{"compound": "ordered Ba0.5Sr0.5TiO3", "space_group": "No. 8", "system": "[100]–[010] shear strain: +1.5%", "method": "DFT (r2SCAN)", "strain energy per atom [meV per atom]": 0.246, "τ [GPa]": 0.514}
{"compound": "HfPtS4", "space_group": "No. 10", "system": "(100) biaxial strain, ε = -3.6%", "method": "DFT (PBE)", "directional harmonic mean hole mass ⟨1/m_h*⟩⁻¹ [m_0]": 0.595}
{"compound": "Rb2MnSe2", "space_group": "No. 72", "method": "PBEsol+U", "net magnetization [μB per atom]": 1.00}
{"compound": "alpha-quartz silica", "system": "P = 6 GPa", "method": "DFT (PBE)", "low-frequency dielectric constant": 4.9, "experiment": "SiO2 (hexagonal, P3121) at ambient pressure: static permittivity = 4.5 (at 1 MHz)"}
{"compound": "zirconium silicate", "space_group": "No. 216", "system": "(110) biaxial strain, ε = -1.5%", "method": "rigid-ion Morse (force field)", "remark": "without LO-TO splitting", "highest Γ-point phonon frequency [1/cm]": 1093, "experiment": "unstrained ZrSiO4 (zircon, tetragonal, I41/amd): highest zone-centre phonon = 1008 cm⁻¹ (Raman spectroscopy)"}
{"compound": "Y2ScInN4", "space_group": "Cm", "system": "-2% biaxial strain in the (001) plane", "method": "DFT (PBEsol)", "remark": "without LO-TO splitting", "highest Γ-point phonon frequency [1/cm]": 601}
{"compound": "pyrochlore Lu2Ge2O7", "space_group": "Fd-3m", "method": "MACE-MPA-0 (machine-learned potential)", "formation energy [eV/atom]": -2.82}
{"compound": "FePd", "space_group": "R-3m", "system": "-1% biaxial strain in the (10-10) plane", "method": "MEAM (force field)", "mean atomic volume [Å^3/atom]": 13.5}